LDA predicts that Sb4 Se3 Te3 [C2/m, No. 12] (pressure: 6 GPa) has a V/N of 26.0 Å³ per atom.
MACE-MPA-0 (machine-learned potential) predicts that stannite CZTS (biaxial ε∥ = +0.8%, (100) plane) has a V/N of 20.5 Å³ per atom. Experimentally, unstrained Cu2ZnSnS4 (I-4) has a volume of 20.02 Å³/atom (293 K, diffraction).
PBEsol predicts that C1 N1 Ti2 [R3̄m, No. 166] (pressure: 10 GPa) has a V/N of 9.3 Å³ per atom.
PET-OMat-S (machine-learned potential) gives Bi2 Ca1 Pd4 Zr1 [R3̄m, No. 166] (pressure: 8 GPa) a V/N of 19.1 Å³ per atom.
MACE-MPA-0 (machine-learned potential) predicts that Au1 In1 O2 [R3̄m, No. 166] has a V/N of 15.6 Å³ per atom.
PBEsol predicts that Ag1 Co1 Pt1 Ru1 [Pmmm, No. 47] (pressure: 4.5 GPa) has a V/N of 13.7 Å³ per atom.
rev-vdW-DF2 gives Bi2 Ge2 Te5 [R3m, No. 160] (biaxial ε∥ = -1%, (0001) plane) a V/N of 31.5 Å³ per atom.
PBEsol predicts that Co1 Ir1 Ru1 [P3m1, No. 156] has a V/N of 12.8 Å³ per atom.
PBE+D3(BJ) predicts that Ba1 Cl2 F2 Hg1 [R3̄m, No. 166] has a V/N of 25.7 Å³ per atom.
LDA gives Ba1 O2 Sn1 [P4mm, No. 99] (remark: doubtful: it relaxed to a cell whose proportions differ from the given one's by over 8%) a V/N of 17.4 Å³ per atom.
SevenNet-0 (machine-learned potential) gives Hf8C3N3 [Cm] (Cm order with 50% unlike pairs) a V/N of 13.9 Å³ per atom.
PBE gives Li2NbAsO6 [R3] a V/N of 10.8 Å³ per atom.
PET-OMAD-S (machine-learned potential) gives GaAl2N2P [P21] (+2% uniaxial strain along [100]) a V/N of 13.4 Å³ per atom.
r2SCAN gives Al1 Mo3 [Immm, No. 71] a V/N of 15.4 Å³ per atom.
PET-OMat-S (machine-learned potential) gives SnSi2O6 [C2] (at 3 GPa) a V/N of 13.6 Å³ per atom.
PBEsol gives Ni2 Pt1 [Immm, No. 71] (-3% [100] uniaxial strain) a V/N of 11.9 Å³ per atom.